First-principles data

At the PET-OMat-S (machine-learned potential) level, Na2H2AsCl [Pm] shows a minimum optical phonon frequency ω_min at the Γ point (imaginary modes negative) of -1971 cm⁻¹. At the SevenNet-0 (machine-learned potential) level, Hf3ZrO8 [P1] shows a ΔE_f of -3.54 eV per atom. According to WC, Ge3Si3N8 [Cc] (biaxially strained by -1% in the (100) plane) has a calculated electronic band gap of 3.44 eV. According to PBEsol, tetragonal potassium hexafluoroantimonate [P42/mcm] has a calculated electronic band gap of 5.03 eV. According to vdW-DF-C09, bismuth monoselenide [P21/c] has a cell volume per atom of 30.2 Å³/atom. In experiments on BiSe (Fm-3m), the volume is 26.87 Å³/atom (diffraction). At the PBEsol level, Ti3Hf2Nb3Si8 [Pmm2] (remark: doubtful: it includes the strain energy of another functional's geometry) shows a ΔE_f of -0.50 eV per atom. At the MACE-MPA-0 (machine-learned potential) level, SrAl2TiO6 [P-3m1] shows a Hill-averaged shear modulus G_H of 53.49 GPa, a Young's modulus (Voigt–Reuss–Hill average) of 143.0 GPa, an elastic modulus C11 of 168.7 GPa, an elastic modulus C12 of 108.1 GPa, an elastic modulus C13 of 131.7 GPa and an elastic modulus C33 of 305.9 GPa. At the rev-vdW-DF2 level, TiSiP2I2 [Pm] shows a calculated electronic band gap of 0.00 eV.